At the DFT-r2SCAN level, AuCu3-type Sn₃Gd shows a net magnetic moment μ of 0.00 Bohr magnetons per atom.
According to a search for hops corrected in HSE06 (with a learned potential, which alone relaxed some or all structures), VBiPbO₅ (P-1) (ion: Cu, by: interstitial, directions: 1) has a HSE06-calculated migration energy Em of Cu_i along the easiest route of 0.43 eV.
According to G0W0@r2SCAN, with the vacuum from r2SCAN, the (100) face of AlScN₂ (Pna2₁) (remark: about 0.4 eV less on a face of like energy) has a depth of the G0W0 quasiparticle conduction band edge below the vacuum level of 0.85 eV and an ionisation energy of the most stable surface (G₀W₀) of 5.67 eV.
According to DFT-r2SCAN, GaZnGd (P6₃/mmc) has a net magnetic moment μ of 2.48 Bohr magnetons per atom.
According to the study of a defect in DD-RSH-CAM (with r2SCAN+rVV10's lattice and size correction), Zn in an interstitial position in BeCd₃Te₄ (P-43m) has a DD-RSH-CAM donor transition level below the conduction band minimum of 1.01 eV and a DD-RSH-CAM depth of the defect's deepest level from the nearer band edge of 1.01 eV.
At the r2SCAN+rVV10 level, Ar in an interstitial position in Mg₂TeSe (R3m) shows an E_bind (single Ar interstitial) of -1.87 eV, a volume change on inserting one Ar atom of 24.1 Å3 and a ΔM_tot of the cell on adding one Ar atom of 0.00 μ_B.
At the DFT-r2SCAN level, cubic ZrO (spin polarisation off) shows an average volume per atom of 12.0 Å^3/atom. Experimentally, ZrO (Fm-3m) has a volume of 12.33 Å³/atom (diffraction).
At the HSEsol level, Ba16Ti7GeSe32 (Cm) shows an average volume per atom of 30.3 Å^3/atom.